Simulation summary

formula, symmetry, case, theory, remark, result, measured
Ti3Al, P63/mmc, -, PET-MAD-S 1.6 (machine-learned potential), -, volume per atom 17 Å³/atom, "volume = 16.72 Å³/atom (300 K, diffraction)"
PdPtGe2, P21/c, 2 + 2 superlattice, optB88-vdW, -, DOS within ~0.4 eV of EF 0.308 states/eV per atom, -
InSe (indium monoselenide), -, "sheet, two monolayers stacked with a 180° twist, selenium above indium", PBE+D3(BJ), -, electron affinity (EA) 4.6 eV, -
Sb2Se2Te, -, "sheet, bilayer, parallel stacking, Se over Se", r2SCAN meta-GGA, doubtful, electron affinity (EA) 4.1 eV, -
MgCaAsBr, "Pmm2, orthorhombic", -, DFT (PBEsol), -, ρ_calc 2.875 g/cm^3; average nearest-neighbor distance 2.672 Å; unit-cell parameter a 4.628 Å; b lattice parameter 4.730 Å; c-axis lattice parameter 5.783 Å; average distance between Br and its 4 nearest neighbours 2.857 Å, -
TiWO4, Cmmm, 1 + 1 superlattice, PBE+D3(BJ)-ATM, -, E_f -2.4 eV per atom, -
rock-salt cesium chloride, "Fm-3m, cubic", -, PET-OMAD-S (machine-learned potential), -, E_f -2.0 eV per atom, CsCl (Pm-3m): formation enthalpy = -443.04 kJ/mol (298 K)
Ir2RuW, "Pmm2, orthorhombic", -, DFT (PBE), doubtful: it includes the strain energy of another functional's geometry, E_f -0.2 eV per atom, -
WS2, -, "sheet, two layers, parallel, S over W", PBE+D3(BJ), -, binding energy per unit area between the two layers 0.525 J/m2, -
CdZnC2O6, "R32, rhombohedral", superlattice period 2 + 2, PW91, -, calculated band-gap energy 3.2 eV, -
Sn2Ge2S3Se4Te, "P3m1, trigonal", superlattice period 4 + 4, r2SCAN+D3(BJ), -, DOS within ~0.4 eV of EF 0.193 states/eV per atom, -
Pt2NiPdSi2, P-4m2, 1 + 1 superlattice, rSCAN, -, DOS within ~0.4 eV of EF 0.410 states/eV per atom, -
In2PSb, "P-4m2, tetragonal", -, PET-MAD-S 1.6+D3(BJ) (machine-learned potential), -, incompressibility 54 GPa, -
BaSrTi2O6, P4/mmm, 1 + 1 superlattice, DFT (PBE), -, calculated band-gap energy 1.9 eV, "Ba0.5Sr0.5TiO3 (alloy, Pm-3m): optical gap = 3.2 eV (film, spin-coated at 8000 rpm on Si(100), annealed 850 C, reflectance Tauc plot)"
CoNiAsP, P3m1, 1 + 1 superlattice, r2SCAN meta-GGA, -, volume per atom 13 Å³/atom, -
Mg2AuNi, "P4/mmm, tetragonal", -, DFT (PBE), -, calculated band-gap energy 0.0 eV, -
K2BrI, "C2/m, monoclinic", -, DFT-LDA, -, calculated band-gap energy 3.8 eV, -
TiZrSe4, "P-3m1, trigonal", -, DFT-LDA, -, volume per atom 22 Å³/atom, TiZrSe4 (P2/m): volume = 23.13 Å³/atom (diffraction)
HfTaZr2Nb2N6, P3m1, 1 + 1 superlattice, DFT (PBEsol), doubtful: it includes the strain energy of another functional's geometry, E_f -1.7 eV per atom, -
Nb2Ti2ZrHfN6, "P3m1, trigonal", superlattice period 1 + 1, r2SCAN+rVV10, -, E_f -1.7 eV per atom, -
GeSe2 (germanium diselenide), "P-3m1, trigonal", -, DFT-LDA, doubtful: it includes the strain energy of another functional's geometry, E_f -0.1 eV per atom, GeSe2 (phase not stated): formation enthalpy = -90 kJ/mol (298 K)
WTaN, "P3m1, trigonal", superlattice period 3 + 3, PET-OMat-S (machine-learned potential), -, incompressibility 282 GPa, -
Mo2SSe3, "P3m1, trigonal", -, GW (G₀W₀@PBE), -, calculated band-gap energy 1.1 eV, -
PtSSe, -, "sheet, bilayer, parallel stacking, S over Se", DFT (PBE), doubtful, electron affinity (EA) 4.1 eV, -
Y2TaNbO8, P1, 1 + 1 superlattice, PW91, doubtful: it includes the strain energy of another functional's geometry, E_f -3.2 eV per atom, -
MgLi, "P-3m1, trigonal", superlattice period 4 + 4, DFT (PBEsol), -, ρ_calc 1.212 g/cm^3; unit-cell parameter a 3.138 Å; c-axis lattice parameter 20.09 Å; average distance between Mg and its 12 nearest neighbours 3.133 Å, -
TaS2 (tantalum disulfide), -, "sheet, bilayer, 180° twist, S on top of S", DFT-LDA, -, DOS within ~0.2 eV of EF 0.490 states/eV per atom, -
SnS2, -, "sheet, two layers, parallel, S over a deeper S", PET-OMAD-S+D3(BJ) (machine-learned potential), -, binding energy per unit area between the two layers 0.467 J/m2, -
PdNiCo6, "Pmm2, orthorhombic", superlattice period 1 + 1, DFT-LDA, -, magnetization M 1.3 μ_B/atom, -
face-centered cubic cobalt, -, -, AM05, -, DOS within ~0.4 eV of EF 1.107 states/eV per atom; spin polarisation of the electronic states near the Fermi level -70.49 %; largest atomic spin magnetic moment 1.752 μ_B, "Co (cubic close-packed (fcc), nanocrystalline, Fm-3m): ordered moment = 1.8 μB (film, 21.6 nm, for Co, 300 K, SQUID magnetometry)"
Zn2CdMgO4, "P4/mmm, tetragonal", superlattice period 2 + 2, DFT-LDA, -, E_f -1.8 eV per atom, -
GeBiSbS4, -, sheet, rSCAN, -, calculated band-gap energy 0.3 eV, -